{"formula": "In4HgTe3", "sg": "P2/c, No. 13", "xc": "DFT-r2SCAN", "volume [Å³/atom]": 30}
{"formula": "langasite-type Fe3Ba3SbSi2O14", "xc": "r2SCAN+U", "volume [Å³/atom]": 15}
{"formula": "WVO4", "sg": "Pbcn, No. 60", "xc": "r2SCAN+U", "volume [Å³/atom]": 11}
{"formula": "Ir2La4I3", "sg": "P-3m1, No. 164", "xc": "vdW-DF3-opt2", "volume [Å³/atom]": 33}
{"formula": "Cd8Se7S", "sg": "F-43m", "xc": "DFT-HSE06", "volume [Å³/atom]": 28}
{"formula": "ordered Mg0.2Zn0.8Te", "sg": "I-4, No. 82", "xc": "r2SCAN+rVV10", "volume [Å³/atom]": 29}
{"formula": "MgCs3H5", "sg": "I4/mcm, No. 140", "xc": "r2SCAN+rVV10", "volume [Å³/atom]": 24, "experiment": "volume = 24.90 Å³/atom (diffraction)"}
{"formula": "Ni3In", "sg": "P63/mmc", "xc": "DFT-r2SCAN", "volume [Å³/atom]": 13}